| crystal | space group | system | method | remark | result | experiment |
|---|---|---|---|---|---|---|
| B2 cobalt aluminide | No. 221 | - | r2SCAN | - | root-mean-square Fermi velocity 6.69 10⁵ m/s; plasma frequency along a 4.24 eV; plasma frequency along b 4.24 eV; plasma frequency along c 4.24 eV | - |
| Os₃Ir₂ZnSi₄ | No. 166 | - | r2SCAN | - | density 14.64 g/cm³; energy above competing phases 85 meV/atom; cohesive energy 6.21 eV/atom; states at Fermi level 0.11 per eV per atom | - |
| TlSr₂ScV₂O₁₀ | No. 2 | - | B3LYP | - | calculated band gap 4.82 eV | - |
| TiInB | No. 187 | (0001) surface plane | r2SCAN | - | surface energy 0.25 J/m² | - |
| rubidium peroxide | No. 71 | - | an optimally tuned hybrid (PBE-based) | - | tuned share of exact exchange at short range 36.0 %; spread of the Wannier function that it's tuned on 1.86 Å² | - |
| Sc4Zr9S24 | Cm | - | r2SCAN+rVV10 | - | energy of formation -1.90 eV per atom | - |
| BaHfN₂ | No. 129 | - | PBEsol | - | density 8.15 g/cm³; energy above competing phases -98 meV/atom | - |
| TaInAl₂ | No. 139 | - | r2SCAN | - | net moment 0.00 μB per atom | - |
| potassium silicide | No. 142 | - | r2SCAN+rVV10 | - | net moment 0.00 μB per atom | - |
| ScTiNb₂C₃N | No. 11 | - | r2SCAN | - | volume 11.0 Å³ per atom | - |
| LiSrMgGaSe4 | I-4 | - | r2SCAN | - | volume 24.8 Å³ per atom | - |
| Sr₃Nb₂O₈ | No. 166 | - | G0W0@r2SCAN | - | calculated band gap by G0W0 6.50 eV | - |
| In₃AsSe₃ | No. 6 | (111) surface plane | r2SCAN+rVV10 | - | surface energy 0.45 J/m² | - |
| AgAu₆Sc₇O₁₄ | No. 148 | - | r2SCAN | - | volume 13.8 Å³ per atom | - |
| LiCu₁₅InB₁₅S₃₂ | No. 1 | - | B3LYP | - | density 3.85 g/cm³; energy above competing phases 78 meV/atom | - |
| GdIn₁₇As₆Se₃₆ | No. 1 | - | r2SCAN+rVV10 | the magnetic order is undecided | net moment 0.12 μB per atom | - |
| CsSc₃O₂N₂ | No. 11 | (001) surface plane | r2SCAN+rVV10 | - | surface energy 0.08 J/m² | - |
| Mn₂Co₈Ir₁₀B | No. 187 | - | r2SCAN | - | net moment 0.00 μB per atom | - |
| Sc₆WN₈ | No. 225 | (100) surface plane | LDA | - | surface energy 1.35 J/m² | - |
| AgCu₂SbS₄ | No. 121 | - | r2SCAN+rVV10 | - | density 4.90 g/cm³; energy above competing phases 27 meV/atom; cohesive energy 3.57 eV/atom; states at Fermi level 0.00 per eV per atom | - |
| Mn₃Pt₄Ga | No. 139 | - | r2SCAN | - | density 14.31 g/cm³; energy above competing phases 22 meV/atom; cohesive energy 5.13 eV/atom; states at Fermi level 0.26 per eV per atom | - |
| Ta₂Mo₂O₁₁ | No. 12 | - | r2SCAN+rVV10 | - | net moment 0.00 μB per atom | - |
| Li₂Sr₂IF₅ | No. 129 | - | r2SCAN+rVV10 | - | hole self-trapping energy 0.53 eV; depth of the self-trapped hole's level 1.53 eV; hole hopping barrier 0.00 eV | - |
| Sn₃Te₂Se | No. 164 | - | r2SCAN+rVV10 | - | share of the equilibrium shape on {0001} 5 % | - |
| SnGe | F-43m | - | r2SCAN+rVV10 | - | density 5.59 g/cm³; energy above competing phases 29 meV/atom; cohesive energy 3.73 eV/atom; states at Fermi level 0.00 per eV per atom | - |
| Ta₄Pt₂C₃ | No. 164 | - | r2SCAN | - | shear modulus 111 GPa; Young's modulus 293 GPa | - |
| Ni₃Pt₇B | No. 63 | - | r2SCAN | - | largest atomic moment 1.06 μB; magnetisation 0.34 T; size of the spin polarisation at Fermi level 39 %; lead of parallel spins over the best other order 7 meV per magnetic atom | - |
| Cs₄Nb₄Mo₃O₁₄ | No. 174 | - | HSE06 | - | calculated band gap 1.77 eV | - |
| Ga₄V₇O₁₆ | No. 166 | (0001) surface plane | r2SCAN | - | surface energy 0.76 J/m² | - |
| ScGa3 | I4/mmm | - | r2SCAN | - | volume 17.1 Å³ per atom | ScGa3 (Pm-3m): volume = 17.17 Å³/atom (diffraction) |
| Zr6O2N5 | R-3m | - | r2SCAN | - | mean surface energy of the equilibrium shape 0.36 J/m²; share of the equilibrium shape on its main form of face 82 %; flatness of the equilibrium shape 10.03; elongation of the equilibrium shape 1; sphericity of the equilibrium shape 0.43 | - |
| Ge2Si5H2 | Cmcm | - | r2SCAN+D4 | - | energy of formation 0.03 eV per atom | - |